## Co4AgAl5 (110) in P4/mmm, No. 123, 8.0 Å slab
r2SCAN results
surface energy: 2.1 J/m2

## CrPSe4 in P-1, No. 2, neutral Se vacancy (VSe) (site 2 of 4), pure-element reservoirs, 36-atom supercell
MACE-MPA-0 (machine-learned potential) results
remark: doubtful: it includes the strain energy of another functional's geometry
formation energy: 0.8 eV

## rock-salt VN in Fm-3m
optPBE-vdW results
Poisson's ratio (Hill average): 0.280
longitudinal speed of sound in a polycrystal: 9.258 km/s
transverse speed of sound in a polycrystal: 5.119 km/s
elastic Debye temperature: 821.8 K
experiment: Debye temperature 527 K (NaCl type, 298 K, diffraction, X-ray Debye-Waller factors); VN (Fm-3m): Poisson's ratio 0.256 (film, VRH average of measured elastic constants)

## U2RhSi3 in P6/mmm
HSE12 results
density of states within about 0.4 eV of the Fermi level: 0.326 states/eV per atom
spin polarisation near the Fermi level: 14.17 %
largest spin moment on one atom: 2.186 μB

## HfTi3C2N2 in P4mm, No. 99
MS1 results
remark: doubtful: it includes the strain energy of another functional's geometry
formation energy: -1.3 eV/atom

## Rb5Cl4I (110) in I4/mmm, No. 139, 10.1 Å slab
HSE06 results
calculated band gap: 5.1 eV

## MgAu5Cu4 (101) in P4/mmm, No. 123, 12.4 Å slab
r2SCAN results
density of states within about 0.2 eV of the Fermi level: 0.320 states/eV per atom

## Ga5NP4 in Imm2, No. 44
r2SCAN results
lattice constant a: 3.727 Å
lattice constant b: 18.71 Å
lattice constant c: 5.223 Å
density: 4.436 g/cm³
mean distance to the nearest neighbour: 2.204 Å
shortest distance between two atoms: 1.982 Å

## Fe5Sn in P-3m1, No. 164
AM05 results
density of states within about 0.4 eV of the Fermi level: 0.785 states/eV per atom
spin polarisation near the Fermi level: -22.49 %
largest spin moment on one atom: 2.445 μB

## WMo, slab cut parallel to the (111) plane, approximately 7 Å thick, with Ru on the outermost W sites
HSE06 results
work function: 4.5 eV

## W2Mo2Co (010) in Cm, No. 8, 9.4 Å slab
BEEF-vdW results
density of states within about 0.2 eV of the Fermi level: 1.013 states/eV per atom
spin polarisation near the Fermi level: -15.27 %
largest spin moment on one atom: 1.365 μB

## hexagonal lanthanum oxysulfide (11-20), 6.0 Å slab
r2SCAN results
electron affinity: 1.5 eV

## Mg2PbS3, slab cut parallel to the (11-20) plane, thickness: approx. 8 Å, indexing: ordered cell
HSE03 results
ionization potential: 5.1 eV

## orange mercuric iodide in I41/amd, No. 141, two-dimensional structure, layer number N = 1
HSE06+D3 results
electron affinity: 4.1 eV

## TaWS4 in Pmmn, sheet, 1 layer
r2SCAN+D3(BJ)+SOC results
work function: 6.0 eV

## SrMgAl2Si2 in P-3m1, No. 164
PET-MAD-S 1.6 (machine-learned potential) results
transverse speed of sound in a polycrystal: 3.009 km/s
elastic Debye temperature: 363.8 K

## SrAg6In4 in P3, No. 143, Ge at the In position (GeIn) (11-fold site), 1/12 substitution
r2SCAN results
density of states within about 0.4 eV of the Fermi level: 0.357 states/eV per atom

## SrMgBiI in R-3m, No. 166
r2SCAN+D3(BJ) results
electron effective mass: 0.36 m_e

## K2PtH4 (100) in P42/mnm, No. 136, 8.3 Å slab
HSE06 results
surface energy: 0.2 J/m2

## Sc4Rh2CuZn (10-10) in R-3m, No. 166, 3.9 Å slab
r2SCAN+rVV10 results
work function: 3.2 eV

## TiNbGe in P-62m, No. 189
HSE06 results
density of states within about 0.4 eV of the Fermi level: 0.535 states/eV per atom

## Ba3Cr2S6 in R-3c, No. 167, As at the S position (AsS), 1/24 substitution
r2SCAN results
remark: not the ground state
net spin moment of the cell: 23 μB
largest spin moment on one atom: 2.998 μB

## La4Zn4Al3In in Pm, No. 6
MACE-MPA-0 (machine-learned potential) results
volume: 24 Å³/atom

## Y5Ge6 in Cmmm, No. 65
HISS results
density of states within about 0.4 eV of the Fermi level: 0.337 states/eV per atom

## WPd3 in Pmmn
PBEsol results
elastic Debye temperature: 355.8 K

## LuBiO4 in C2/c, No. 15, neutral Lu vacancy (VLu), pure-element reservoirs, 24-atom supercell
LDA results
remark: doubtful: it includes the strain energy of another functional's geometry
formation energy: 15.2 eV

## NbIr in Pmma, No. 51, Au at the Nb position (AuNb) (site 2 of 2), 1/12 substitution
vdW-DF3-opt2 results
remark: doubtful: it includes the strain energy of another functional's geometry
substitution energy: 1.1 eV

## Ag4CuAl3 in P2/m, (110) surface, 12.3 Å film
N12 results
density of states within about 0.2 eV of the Fermi level: 0.301 states/eV per atom

## Y4TaN5 (110) in I4, No. 79, 10.5 Å slab
HSEsol results
remark: doubtful: it includes the strain energy of another functional's geometry
surface energy: 2.0 J/m2

## V2MoSi in P42/mmc, neutral Mo vacancy, 32-atom cell
r2SCAN results
mean outward shift of the defect site's first shell of neighbours: -0.010 Å
largest shift of a host atom: 0.171 Å

## Cd3Zn3S4Se2 (100) in C2, No. 5, 18.1 Å slab
r2SCAN results
electron affinity: 4.1 eV

## CaPtAl, slab cut parallel to the (100) plane, approximately 7 Å thick, with Ga on the outermost Al sites
SOGGA results
remark: doubtful
work function: 3.9 eV